Computed values

| compound | space group | system | functional | remark | result | experimental value |
|---|---|---|---|---|---|---|
| Cs2NaRhCl6 | Fm-3m | - | WC | doubtful: it includes the strain energy of another functional's geometry | E_form -1.49 eV/atom | - |
| ZnIn3PTeSe3 | P1 | - | HSE | - | atomic volume 28.7 Å³ per atom | - |
| ZnTl2SiSe4 | I-42m | - | HSE | - | atomic volume 26.6 Å³ per atom | - |
| RbMgAgTe2 | I-4m2 | +1% [001] uniaxial strain | DD-r2SCANH | - | computed lowest direct bandgap 2.981 eV | - |
| Ti3Te | Pm-3m | - | r²SCAN | - | density of states within about 0.2 eV of the Fermi energy 1.228 states/eV per atom; ⟨v_F⟩ 2.517 10⁵ m/s; ΔE (vs. Pm-3n phase) 49.05 meV atom⁻¹ | - |
| La2O | P4/mmm | - | LDA | - | computed band gap E_g 0.00 eV | - |
| Cs3RbBr3I | Amm2 | - | AM05 | doubtful | hole eff. mass (directional harmonic avg.) 2.101 m_e | - |
| Cs2Sr2PAs | P4mm | - | GGA-PBEsol | - | frequency of the lowest Γ-point optical mode (negative values denote imaginary frequencies) 32.22 cm^-1 | - |
| wurtzite ZnSe | P63mc | +2% biaxial strain in the (11-20) plane, other dimensions held | r²SCAN | - | ΔE vs. the undeformed cell 8.104 meV atom⁻¹; direction-averaged in-plane stress σ_ip (positive for tension) 2.867 GPa | - |
| rock-salt YN | Fm-3m | +1.5% (001) biaxial strain, out-of-plane dimension fixed | TASK | - | computed lowest direct bandgap 1.521 eV | unstrained YN (Fm-3m): smallest direct gap 1.45 eV (powder, optical absorption edge) |
| L10 VPt | - | -1% biaxial strain parallel to (001) | MEAM (force field) | without LO-TO splitting | top zone-centre optical mode 304 cm^-1 | - |
| A15 Mo3Pt | Pm-3n | - | GGA-PBEsol | - | E_form -0.12 eV/atom | - |
| IrO2 | P42/mnm | -2.4% biaxial strain parallel to (110) | r²SCAN | - | density of states within about 0.2 eV of the Fermi energy 0.455 states/eV per atom; orientationally averaged unscreened plasma frequency 3.945 eV; product of resistivity and electron mean free path, averaged over directions 12.02 10⁻¹⁶ Ω m²; ΔE vs. the undeformed cell 30.11 meV atom⁻¹; direction-averaged in-plane stress σ_ip (positive for tension) -19.77 GPa | - |
| MgTaIr2 | Pmmm | - | LDA | - | computed band gap E_g 0.00 eV | - |
| BaMg2Au2 | I4/mmm | - | HSE | - | E_form -0.60 eV/atom | - |
| NaTlIn2Cl4 | P2/m | - | r²SCAN | - | E_form -1.24 eV/atom | - |